First-principles data

We ran DFT-PBEsol on Al3HfRh8 in P3m1 and found that its atomic volume is 15.1 Å3/atom.
When In₂ZrBr₂I₄ in #12 is calculated with hybrid DFT (HSE06), the atomic volume is 40.5 Å3/atom.
We ran DFT (r2SCAN) on FeCu12In3 in P4/mmm and found that its atomic volume is 13.3 Å3/atom.
When Sr₂LaNbO₆ in #12 is calculated with hybrid DFT (HSE06), the atomic volume is 15.1 Å3/atom.
We ran PET-OMat-S (machine-learned potential) on Mn2CoSi3 in Cmmm (remark: not the ground state) and found that its atomic volume is 13.2 Å3/atom.
We ran DFT (r2SCAN) on ordered Ba₀.₇₅Sr₀.₂₅Mg in #123 ([001] axis strained uniaxially by +3%) and found that its atomic volume is 40.7 Å3/atom.
When Ta₃ReS₆Se₂ in #44 (biaxial ε∥ = -3%, (010) plane) is calculated with r²SCAN+D3(BJ), the atomic volume is 18.7 Å3/atom.
When Ti₄FeCo₃ in #139 (ordered I4/mmm structure with 50% unlike-atom pairs) is calculated with EAM (force field), the atomic volume is 14.1 Å3/atom.
We ran MACE-MPA-0 (machine-learned potential) on Cu₂PbGeS₂Se₂ in #5 and found that its atomic volume is 22.8 Å3/atom.
We ran DFT-PBEsol on ZnTe in #181 (biaxial ε∥ = -1.2%, (112̄0) plane) and found that its atomic volume is 24.8 Å3/atom. Experimentally, unstrained ZnTe (F-43m) has a volume of 28.08 Å³/atom (diffraction).
We ran DFT (r2SCAN) on Pb₂BiTaO₆ in #123 and found that its atomic volume is 15.3 Å3/atom.
We ran DFT-PBEsol on MoSiGe in #153 (biaxial ε∥ = -0.75%, (112̄0) plane) and found that its atomic volume is 13.9 Å3/atom.
When La₄RhAg₃ in #25 (biaxial ε∥ = -0.75%, (100) plane) is calculated with r²SCAN+D3(BJ), the atomic volume is 26.8 Å3/atom.
We ran SOGGA11 on Lu₃NbO₇ in #62 and found that its atomic volume is 13.1 Å3/atom.
We ran DFT (LDA) on Sc2Pd3Ag in P4mm and found that its atomic volume is 16.2 Å3/atom.
When ReMoPAs₃ in #8 is calculated with hybrid DFT (HSE06), the atomic volume is 15.8 Å3/atom.
When Fe₂Pt₇ in #69 is calculated with DFT-PBEsol, the atomic volume is 14.4 Å3/atom.
We ran HSE06+D3 on RuO₄ in #15 (pressurized to 1.5 GPa) and found that its atomic volume is 14.7 Å3/atom.
When CoAgAl₆ in #148 is calculated with PET-OMat-S (machine-learned potential), the atomic volume is 18.9 Å3/atom.
When Mg₂CdGeS₄ in #8 (biaxial ε∥ = +3%, (001) plane) is calculated with rev-vdW-DF2, the atomic volume is 19.9 Å3/atom.
When Cd2Hg2ZnSe3S2 in Cm (+1% biaxial strain in the (100) plane) is calculated with DFT (r2SCAN), the atomic volume is 26.6 Å3/atom.
When Hf₂TiRu in #123 (biaxial ε∥ = -0.75%, (001) plane) is calculated with MACE-MPA-0 (machine-learned potential), the atomic volume is 18.2 Å3/atom.
We ran r²SCAN+D3(BJ) on ZrMo₂O₈ in #12 ([001] axis strained uniaxially by +1.6%) and found that its atomic volume is 14.7 Å3/atom. Measurements on unstrained ZrMo2O8 (C2/c) find a volume of 13.00 Å³/atom (diffraction).
When rhombohedral BiAlO₃ in #161 ([112̄0] axis strained uniaxially by -1.2%) is calculated with hybrid DFT (HSE06), the atomic volume is 11.1 Å3/atom.
When MgCd₂ZnTe₄ in #160 (biaxial ε∥ = -0.75%, (0001) plane) is calculated with DFT (r2SCAN), the atomic volume is 32.9 Å3/atom.
We ran SevenNet-0 (machine-learned potential) on CaPdSi₂Ge in #107 and found that its atomic volume is 19.0 Å3/atom.
When Ni₃In₂Te₂ in #12 (biaxial ε∥ = +1%, (100) plane) is calculated with DFT-PBEsol, the atomic volume is 19.0 Å3/atom.
When Sr₆In₂O in #225 is calculated with HSE12s, the atomic volume is 34.2 Å3/atom.
When RbPrS2 in R-3m is calculated with DFT-PBEsol, the atomic volume is 28.2 Å3/atom. In experiments on RbPrS2 (R-3m), the volume is 29.44 Å³/atom (293 K, diffraction).
When BaLa₂Nb₂O₉ in #139 ([100] axis strained uniaxially by +0.5%) is calculated with DFT (r2SCAN), the atomic volume is 14.2 Å3/atom.
We ran DFT (r2SCAN) on AlGaS₃ in #25 and found that its atomic volume is 21.9 Å3/atom.
We ran DFT (r2SCAN) on Sr2PtZn in R3m and found that its atomic volume is 33.2 Å3/atom.